Computed values

| compound | symmetry | system | measured | theory | remark | εs |
|---|---|---|---|---|---|---|
| zinc-blende beryllium selenide | F-43m | at 10 GPa | - | r²SCAN | - | 7.0 |
| zinc metavanadate | Amm2 | - | ZnV2O6 (C2/m): static permittivity 14.6 (polycrystal, microwave dielectric measurement) | GGA-PBEsol | - | 15.2 |
| AuKRbSb | P2₁/m | - | - | GGA-PBEsol | doubtful | 13.2 |
| CuRbS | Cmcm | - | - | GGA-PBEsol | - | 6.0 |
| MgGeTeO6 | P312 | - | - | GGA-PBEsol | - | 10.4 |
| Rb2LiScF6 | Fm-3m | - | - | r²SCAN | - | 8.9 |
| InK₂CsCl₆ | R-3 | - | - | BLYP | - | 6.2 |
| PbCa₃F₈ | Pm-3m | -0.8% biaxial strain in the (001) plane | - | r²SCAN | - | 9.8 |
| AlGaSc₂N₄ | P4/mmm | - | - | GGA-PBEsol | doubtful | 83.7 |
| Ga₂Li₂Se₃Te | C2 | +2% biaxial strain in the (010) plane | - | GGA-PBEsol | - | 9.4 |
| alpha-PbO2-type germanium(IV) oxide | - | - | GeO2 (phase not stated): static permittivity 7.44 (in the basal plane, 298 K, infrared) | r2SCAN+D3(BJ)-ATM | - | 12.9 |
| chalcopyrite silver gallium disulfide | I-42d | -4.5% biaxial strain in the (001) plane | unstrained AgGaS2 (I-42d): static permittivity 8.41 (average over crystal directions) | GGA-PBEsol | doubtful | 10.4 |
| 2H-CuScO₂ | P6₃/mmc | -1% uniaxial strain along [0001] | - | GGA-PBEsol | - | 13.5 |
| PtRuTiHfSb₂ | Cc | +2.4% uniaxial strain along [010] | - | r²SCAN | doubtful | 25.5 |
| 4H-zinc monosulfide | - | +4.5% shear strain between [1-100] and [11-20] | ZnS (sphalerite, F-43m): static permittivity 8.32 (single crystal, clamped (constant strain)) | r²SCAN | - | 8.5 |
| MgSrO₂ | P4/nmm | - | - | AM05 | - | 23.5 |
| MgCdS2 | Cm | - | - | GGA-PBEsol | - | 8.0 |
| SbAsN6 | R3 | +1.5% uniaxial strain along [11-20], other dimensions held | - | r²SCAN | doubtful | 13.5 |
| LuNaO₂ | P6₃/mmc | +2% uniaxial strain along [1-100] | - | GGA-PBEsol | - | 15.7 |
| AgCsC₂ | P4₂/mmc | - | - | r²SCAN | - | 5.8 |
| TiAg₂BaF₈ | P2/m | at 4 GPa | - | GGA-PBEsol | - | 10.2 |
| B5P2AsBi2 | C2 | at 20 GPa | - | r²SCAN | - | 12.2 |
| SnCuYSe₃ | Ama2 | - | - | r²SCAN | - | 21.5 |
| β-hafnium molybdate | - | +2% biaxial strain in the (001) plane, other dimensions held | - | r²SCAN | - | 14.4 |
| Mg3ZnGe4O12 | C2 | - | - | GGA-PBEsol | - | 9.3 |
| TiCu₄Te₄ | I-42m | at 2 GPa | - | r²SCAN | - | 12.9 |
| HfO2 | Pmn21 | +3.38% shear strain between [100] and [010] | HfO2 (phase not stated): static permittivity 25 (gate dielectric) | r²SCAN | - | 20.6 |
| PbPtYLi | F-43m | on the lattice of LiYPtSn | - | GGA-PBEsol | doubtful | 28.6 |
| ZnInGaS4 | I-4 | on the lattice of ZnInGaSe4 | - | GGA-PBEsol | - | 10.2 |
| 8H-carborundum | P6₃mc | at 4 GPa | SiC (phase not stated) at ambient pressure: static permittivity 10 (at high frequency) | GGA-PBEsol | - | 10.5 |
| SrBaPI | R3m | - | - | r²SCAN | - | 11.3 |
| zirconium(IV) silicate | I4₁/amd | +4.5% biaxial strain in the (110) plane, other dimensions held | unstrained ZrSiO4 (zircon, I41/amd): static permittivity 12 (ceramic, approximate value) | r²SCAN | - | 18.4 |